Calculated properties

[r2SCAN] AgIn2PS2 (I-4m2, #119): average lattice thermal conductivity at room temperature = 2.201 W/(m·K), lattice contribution to the thermal conductivity normal to the c axis at room temperature = 2.846 W/(m·K), lattice thermal conductivity (κ_xx + κ_yy + κ_zz)/3 at room temperature with one isotope per element = 2.208 W/(m·K)
[PBEsol] 2H-InCuO2: average lattice thermal conductivity at room temperature = 25.06 W/(m·K), lattice contribution to the thermal conductivity normal to the c axis at room temperature = 20.93 W/(m·K), c-axis phonon thermal conductivity κ_ph at room temperature = 33.31 W/(m·K), lattice thermal conductivity (κ_xx + κ_yy + κ_zz)/3 at room temperature with one isotope per element = 25.61 W/(m·K)
[r2SCAN] ordered Mg0.8Zn0.2S (I-4m2, #119): average lattice thermal conductivity at room temperature = 16.29 W/(m·K), lattice contribution to the thermal conductivity normal to the c axis at room temperature = 19.64 W/(m·K), lattice thermal conductivity (κ_xx + κ_yy + κ_zz)/3 at room temperature with one isotope per element = 17.07 W/(m·K)
[PBEsol] delafossite YCuO2 (R-3m, #166): average lattice thermal conductivity at room temperature = 17.02 W/(m·K), lattice contribution to the thermal conductivity normal to the c axis at room temperature = 15.50 W/(m·K), c-axis phonon thermal conductivity κ_ph at room temperature = 20.05 W/(m·K), lattice thermal conductivity (κ_xx + κ_yy + κ_zz)/3 at room temperature with one isotope per element = 17.27 W/(m·K)
[r2SCAN] ordered Sr0.75Ca0.25O (Cmmm, #65) (remark: doubtful): average lattice thermal conductivity at room temperature = 7.184 W/(m·K), lattice thermal conductivity (κ_xx + κ_yy + κ_zz)/3 at room temperature with one isotope per element = 7.203 W/(m·K)
[PET-MAD-S 1.6+D3(BJ) (machine-learned potential)] Sr2CuO2Br (R-3m, #166): average lattice thermal conductivity at room temperature = 5.659 W/(m·K), lattice contribution to the thermal conductivity normal to the c axis at room temperature = 5.945 W/(m·K), c-axis phonon thermal conductivity κ_ph at room temperature = 5.085 W/(m·K), lattice thermal conductivity (κ_xx + κ_yy + κ_zz)/3 at room temperature with one isotope per element = 5.726 W/(m·K)
[rev-vdW-DF2] SbSeBr (P63mc, #186) (remark: doubtful): average lattice thermal conductivity at room temperature = 1.841 W/(m·K), lattice contribution to the thermal conductivity normal to the c axis at room temperature = 2.467 W/(m·K), c-axis phonon thermal conductivity κ_ph at room temperature = 0.590 W/(m·K), lattice thermal conductivity (κ_xx + κ_yy + κ_zz)/3 at room temperature with one isotope per element = 1.850 W/(m·K)
[PET-OMat-S (machine-learned potential)] NbFeSb half-Heusler: average lattice thermal conductivity at room temperature = 24.91 W/(m·K), lattice thermal conductivity (κ_xx + κ_yy + κ_zz)/3 at room temperature with one isotope per element = 25.14 W/(m·K); vs experimental value: thermal conductivity = 17 W/(m K) (polycrystal, 295 K)